DFT-HSE06 predicts that Sr2CO4 in #62 has a calculated band gap of 7.2 eV. DFT-r2SCAN gives NaLa12Sn2VO24 in #146 a calculated band gap of 0.8 eV. DFT-r2SCAN gives ZrZnPb in #194 a calculated band gap of 0.0 eV. DFT-HSE06 predicts that Sn3O2F2 in #60 has a calculated band gap of 1.3 eV. DFT-HSE06 gives Ge3Si3AsN7 in #159 a calculated band gap of 4.0 eV. DFT-HSE06 gives Ca2Mg6ZnN6 in #194 a calculated band gap of 2.6 eV. DFT-HSE06 predicts that Na2IrN in #71 has a calculated band gap of 0.0 eV. DFT-r2SCAN gives ordered ReGa0.5Al0.5 in #99 a calculated band gap of 0.0 eV. DFT-r2SCAN gives LiMgScNb6O11 in #11 a calculated band gap of 0.4 eV. HSEsol gives In4GaAs5 in R3m a calculated band gap of 0.3 eV. Experiment gives In0.8Ga0.2As (alloy, zinc blende, F-43m) a band gap of 0.52 eV (film, 300 K, photoluminescence). DFT-HSE06 gives ordered YGe0.75Si0.25 in #25 a calculated band gap of 0.0 eV. an optimally tuned hybrid with spin-orbit coupling gives KBaNbS4 in Pnma a calculated band gap of 3.6 eV. r²SCANh gives BiHf15Ti7IrO48 in #35 a calculated band gap of 1.6 eV. DFT-r2SCAN predicts that KCr22S36 in P-1 has a calculated band gap of 0.0 eV. r²SCAN+rVV10 predicts that Cs2GeCl4 in #42 has a calculated band gap of 2.3 eV. DFT-r2SCAN predicts that CrZr31O15N33 in #1 has a calculated band gap of 0.9 eV. DFT-HSE06 predicts that Au3ScO6 in #166 has a calculated band gap of 3.1 eV. evGW0 predicts that ordered MgSe0.5S0.5 in #166 has a calculated band gap of 4.0 eV. DFT-HSE06 gives lanthanum orthoniobate in #141 a calculated band gap of 5.7 eV. Measurements on LaNbO4 (C2/c) find an optical gap of 4.35 eV (from a fit that allows for excitons, at an unstated temperature, by diffuse reflectance, on a powder). DD-RSH-CAM with spin-orbit coupling predicts that Ca3MgTe4 in #166 has a calculated band gap of 2.4 eV. r²SCANh gives Cd3I5 in #12 a calculated band gap of 2.9 eV. DFT-HSE06 predicts that Ba6BiAl(BO3)6 in #148 has a calculated band gap of 5.3 eV. DFT-HSE06 gives chromic phosphate in #12 a calculated band gap of 4.2 eV. DFT-HSE06 predicts that Bi2Mg4O9 in #60 has a calculated band gap of 2.7 eV.